First-principles data

Compound	Symmetry	Case	Theory	Result	experiment
tetragonal ordered Mg₀.₈Zn₀.₂Se	I4/m, No. 87	-	PBE	elastic constant C33 114.1 GPa; elastic constant C44 42.24 GPa; Poisson's ratio (Hill average) 0.235; longitudinal speed of sound in a polycrystal 5.088 km/s; transverse speed of sound in a polycrystal 2.992 km/s; elastic Debye temperature 360.3 K	-
wurtzite CdSe	P63mc	-	PBEsol	elastic constant C33 82.27 GPa; elastic constant C44 12.86 GPa; Poisson's ratio (Hill average) 0.368; longitudinal speed of sound in a polycrystal 3.574 km/s; transverse speed of sound in a polycrystal 1.632 km/s; elastic Debye temperature 179.7 K	C33 83.6 GPa (single crystal, 298 K), C44 13.15 GPa (single crystal, 300 K), Poisson's ratio 0.37, longitudinal speed of sound 3.57 km/s (single crystal, low temperature, resonant Brillouin scattering), transverse speed of sound 1.54 km/s (single crystal, 300 K, piezoelectrically active shear mode), Debye temperature 181 K
rutile HfO₂	P4₂/mnm, No. 136	-	PBE	elastic constant C33 466.4 GPa; elastic constant C44 104.2 GPa; Poisson's ratio (Hill average) 0.289	HfO2 (phase not stated): Poisson's ratio 0.25 (bulk value)
tetragonal ordered Li₃OCl₀.₅I₀.₅	P4/mmm, No. 123	-	PBE	elastic constant C33 75.11 GPa; elastic constant C44 40.78 GPa	-
In2GaP2As	P3m1	-	PBEsol	elastic constant C33 131.7 GPa; elastic constant C44 30.62 GPa; Poisson's ratio (Hill average) 0.278; Vickers hardness (empirical estimate) 5.273 GPa; longitudinal speed of sound in a polycrystal 4.799 km/s; transverse speed of sound in a polycrystal 2.662 km/s	-
trigonal Ge1 S1 Se1	P3m1, No. 156	-	r²SCAN+rVV10	elastic constant C33 31.14 GPa; elastic constant C44 9.50 GPa	-
tetragonal As2 Ga1 O8 Sc1	P4̄, No. 81	-	PBEsol	elastic constant C33 33.20 GPa; elastic constant C44 8.16 GPa	-
GaPO4	I-4	on the lattice of AlPO4	r2SCAN	elastic constant C33 53.44 GPa; elastic constant C44 19.76 GPa; Poisson's ratio (Hill average) 0.173; longitudinal speed of sound in a polycrystal 4.156 km/s; transverse speed of sound in a polycrystal 2.614 km/s; elastic Debye temperature 344.6 K	-
tetragonal La1 Pb1 Sc1	I4/mmm, No. 139	-	PBEsol	elastic constant C33 115.9 GPa; elastic constant C44 12.32 GPa	-
tetragonal Br1 Lu1 O1	P4/nmm, No. 129	-	PBEsol	elastic constant C33 13.16 GPa; elastic constant C44 8.20 GPa	-
rhombohedral ordered CdSe₀.₅Te₀.₅	R3m, No. 160	-	r2SCAN	elastic constant C33 74.47 GPa; elastic constant C44 12.95 GPa; Poisson's ratio (Hill average) 0.353; longitudinal speed of sound in a polycrystal 3.413 km/s; transverse speed of sound in a polycrystal 1.628 km/s; elastic Debye temperature 172.2 K	-
2H-SiC	-	-	PBEsol	elastic constant C33 542.7 GPa; elastic constant C44 148.6 GPa; Poisson's ratio (Hill average) 0.178; Vickers hardness (empirical estimate) 27.60 GPa; longitudinal speed of sound in a polycrystal 12.08 km/s; transverse speed of sound in a polycrystal 7.561 km/s	SiC (4H, P63mc): Poisson's ratio 0.14 (single crystal, 298 K); SiC (phase not stated): Knoop hardness 24.32 GPa (100 g load), longitudinal speed of sound 12000 m/s, or 12 km/s (ceramic, sintered), transverse speed of sound 7.5 km/s (ceramic, 298 K, hot-pressed)
hexagonal Ge1 Sc1 Zn1	P6̄2m, No. 189	-	vdW-DF-C09	elastic constant C33 142.3 GPa; elastic constant C44 53.55 GPa; Poisson's ratio (Hill average) 0.311; longitudinal speed of sound in a polycrystal 4.926 km/s; transverse speed of sound in a polycrystal 2.581 km/s; elastic Debye temperature 333.8 K	-
chalcopyrite AgInTe₂	-	-	r2SCAN	elastic constant C33 53.37 GPa; elastic constant C44 20.13 GPa; Poisson's ratio (Hill average) 0.354; longitudinal speed of sound in a polycrystal 3.293 km/s; transverse speed of sound in a polycrystal 1.567 km/s; elastic Debye temperature 161.9 K	longitudinal speed of sound 3.12 km/s (at room temperature, by ultrasonic pulse-echo, on a polycrystal), transverse speed of sound 1.504 km/s (polycrystal, 295 K, ultrasonic pulse-echo), Debye temperature 155.9 K (extrapolated to 0 K)
Ba2AlSbO6	P4/mmm	-	r²SCAN+D3(BJ)-ATM	elastic constant C33 221.2 GPa; elastic constant C44 135.1 GPa; Poisson's ratio (Hill average) 0.213; longitudinal speed of sound in a polycrystal 6.776 km/s; transverse speed of sound in a polycrystal 4.092 km/s; elastic Debye temperature 576.4 K	-
tetragonal Ge1 O8 Zr3	I4̄2m, No. 121	-	PBEsol	elastic constant C33 338.9 GPa; elastic constant C44 30.86 GPa; Poisson's ratio (Hill average) 0.361; longitudinal speed of sound in a polycrystal 7.083 km/s; transverse speed of sound in a polycrystal 3.301 km/s; elastic Debye temperature 499.6 K	-